1. rhombohedral RhTb7Br12 [R-3], temperature: 300, mass of: Br, mass: 126.9: Boltzmann equation in r²SCAN, with Br's mass set to 126.9 κl,avg (300 K, BTE, r2SCAN, mass of one element modified) 0.50 W/m·K, r2SCAN Boltzmann-transport lattice thermal conductivity κl along the best-conducting direction at 300 K after mass substitution on one element 0.53 W/m·K, smallest principal component of the lattice thermal conductivity tensor at 300 K from the Boltzmann transport equation with r²SCAN and a modified mass for one element 0.48 W/m·K, r2SCAN-BTE phonon thermal conductivity anisotropy factor (highest/lowest direction) at 300 K after changing the atomic mass of one element 1.12, mean phonon thermal conductivity of the isotopically pure crystal at 300 K from the Boltzmann transport equation in r2SCAN, with the mass of one element altered 0.50 W/m·K, mean phonon Γ/ω at 300 K (r2SCAN BTE, atomic mass of one species altered) 3.20 %
2. orthorhombic Sc2Ba2O5 [Pbam], temperature: 300, mass of: Ba, mass: 226.0: Boltzmann equation in r²SCAN, with Ba's mass set to 226 wave-like tunneling fraction of the lattice thermal conductivity at 300 K from the Boltzmann transport equation in r2SCAN with the mass of one element altered 10.14 %, relative weight of four-phonon processes in the scattering of heat-conducting phonons at 300 K after changing the mass of one atomic species (r2SCAN Boltzmann transport) 6.0 %, Λ50 at 300 K (phonon BTE, r2SCAN, mass of one element changed) 46.4 nm, κph,a (300 K, r2SCAN BTE, modified mass for one atomic species) 4.95 W/m·K, b-direction κph at 300 K from the Peierls–Boltzmann equation at the r²SCAN level, with one element assigned a different atomic mass 3.87 W/m·K, c-axis lattice thermal conductivity at 300 K from the Boltzmann transport equation in r2SCAN with the atomic mass of one element altered 4.06 W/m·K
3. orthorhombic RuUSi [Pnma]: DFT-r2SCAN maximum on-site magnetic moment 1.89 μB, magnetization 0.00 T, magnitude of the spin polarisation of the Fermi-level density of states 0.00 %, energy change from FM to the most stable non-FM ordering -15 meV per magnetic atom
4. rhombohedral Ta8NiC4S8 [R-3m]: r²SCAN, for the best-conducting or the mean polarisation (remark: above a zero of ε1 at 1.88 eV that is too damped to count) energy of the first plasmon for the polarisation of highest conductivity or averaged over polarisations 22.55 eV
5. GeSbTe3 [R-3]: r²SCAN+rVV10 B0 25 GPa
6. Tl2TiO3 [Pnma]: DFT-r2SCAN B0 26 GPa
7. Cu2SnTeS2 [Imm2]: Boltzmann equation in r²SCAN fraction of the phonon thermal conductivity carried by interband tunneling at 300 K (r2SCAN BTE) 1.69 %, max-to-min anisotropy ratio of the phonon thermal conductivity at 300 K from r²SCAN BTE calculations 1.22, κ_lat along the lowest-conductivity axis (T = 300 K, BTE, r²SCAN) 4.56 W/m·K, mean phonon Γ/ω (r2SCAN, 300 K) 2.9 %, mean phonon thermal conductivity at 300 K calculated with the r2SCAN functional 4.89 W/m·K
8. CsBSe3 [P21/c]: an optimally tuned hybrid with spin-orbit coupling theoretical band gap Eg 3.51 eV
9. Ca2UO5 [C2/c]: DFT-r2SCAN mass per unit volume 5.43 g/cc, energy above the convex hull of competing phases 33 meV/atom, cohesive energy (E_coh) 6.39 eV atom⁻¹; vs lab value: Ca2UO5 (P21/c): density 5.55 g/cm³ (294.65 K)
10. orthorhombic CdNH2I [Pnma]: r²SCAN+D4 magnetic moment per atom 0.00 μB per atom
11. tetragonal Zn2TeS [I-42d]: DFT-HSE06 theoretical Eg (direct) 2.51 eV
12. rhombohedral Ba4O3 [R-3m]: DFT-r2SCAN RMS Fermi velocity vF,rms 3.68 10⁵ m/s, intraband plasma frequency for a-axis polarisation 2.66 eV, plasma energy along the b direction 2.66 eV, c-axis plasma energy ħω_p 1.66 eV, in-plane ⟨ωp⟩ (r2SCAN) 2.66 eV
13. orthorhombic BiSrO2Cl [Cmcm]: DFT-HSE06 theoretical band gap Eg 4.51 eV; vs lab value: band gap 3.5 eV (powder)
14. tetragonal Zn2SiS4 [I-42m], (101) slab: DFT-r2SCAN VBM depth below vacuum 6.54 eV
15. Mg4VO5 [C2/m], temperature: 300, mass of: V, mass: 24.3: Boltzmann equation in r²SCAN+U, with V's mass set to 24.3 (remark: without scattering by spins) b-axis κL at 300 K (r2SCAN+U, phonon BTE, one element's mass altered) 39.67 W/m·K, lattice thermal conductivity along the c axis at 300 K (BTE, r2SCAN+U, one element's mass altered) 32.46 W/m·K
16. trigonal Sc3SiTe2 [P-3m1]: DFT-r2SCAN B0 68 GPa
17. Hg2BeTe3 [Cmc21], temperature: 300, mass of: Hg, mass: 112.4: Boltzmann equation in r²SCAN, with Hg's mass set to 112.4 wave-like tunneling fraction of the lattice thermal conductivity at 300 K from the Boltzmann transport equation in r2SCAN with the mass of one element altered 9.89 %, relative weight of four-phonon processes in the scattering of heat-conducting phonons at 300 K after changing the mass of one atomic species (r2SCAN Boltzmann transport) 30.4 %, Λ50 at 300 K (phonon BTE, r2SCAN, mass of one element changed) 65.5 nm, κph,a (300 K, r2SCAN BTE, modified mass for one atomic species) 0.93 W/m·K, b-direction κph at 300 K from the Peierls–Boltzmann equation at the r²SCAN level, with one element assigned a different atomic mass 1.06 W/m·K, c-axis lattice thermal conductivity at 300 K from the Boltzmann transport equation in r2SCAN with the atomic mass of one element altered 1.17 W/m·K
18. ScHf3N4 [Pm-3m]: the Boltzmann equation for a metal (on r²SCAN's electron-phonon coupling, with PBEsol's spin-orbit correction) electron MFP at 300 K (r²SCAN, incl. SOC correction if any) 6.5 nm, resistivity due to electron-phonon scattering at 300 K 12.71 μΩ·cm, r2SCAN resistivity of a square wire of width 8 nm at 300 K, including any spin-orbit correction 20.0 μΩ·cm, Drude momentum relaxation time of electrons at 300 K in r2SCAN, with any spin-orbit coupling correction included 6.0 fs, resistivity along the most resistive direction divided by that along the least resistive (r²SCAN, any spin-orbit correction included) 1.00, ρph(300 K) along the best-conducting direction (r2SCAN, SOC-corrected where applicable) 12.71 μΩ·cm
19. monoclinic MoGd2O6, temperature: 300, grain: 50, mass of: Gd, mass: 45.0: Boltzmann equation in r²SCAN+U, with Gd's mass set to 45 (remark: without scattering by spins) r2SCAN+U Boltzmann-transport lattice thermal conductivity κ_lat at 300 K, averaged over x, y and z, with the mass of one element artificially changed 3.02 W/m·K, largest principal value of the r2SCAN+U BTE lattice thermal conductivity tensor at 300 K after mass substitution on one element 3.62 W/m·K, κ_lat along the lowest-conductivity axis (T = 300 K, BTE, r²SCAN+U, mass of one atomic species changed) 2.66 W/m·K, ratio of highest to lowest directional lattice thermal conductivity at 300 K from the Boltzmann transport equation with r2SCAN+U and a modified atomic mass for one element 1.36, isotopically pure κ_lat at 300 K (orientational average, phonon BTE, r²SCAN+U, mass substitution on one element) 3.03 W/m·K, κ_lat(300 K) along the a axis from the BTE with r2SCAN+U force constants and mass substitution on one element 2.79 W/m·K
20. cubic Al5La3O12 [Ia-3d]: DFT-r2SCAN G 95 GPa, Young's modulus 240 GPa
21. tetragonal AgYTe2 [P-421m]: r²SCAN, of the electrons alone, at long wavelengths double refraction 0.142, refractive index (RI) 3.121
22. tetragonal AlUGe2 [P4/mmm]: revTPSS mass per unit volume 9.48 g/cc, electronic DOS g(EF) 0.80 per eV per atom
23. monoclinic BaMo2P3O12 [Cc]: HSE06, on the structure from r²SCAN+U high-frequency dielectric constant 3.31
24. imiterite (HgAg2S2): r²SCAN+rVV10 theoretical Eg (direct) 0.90 eV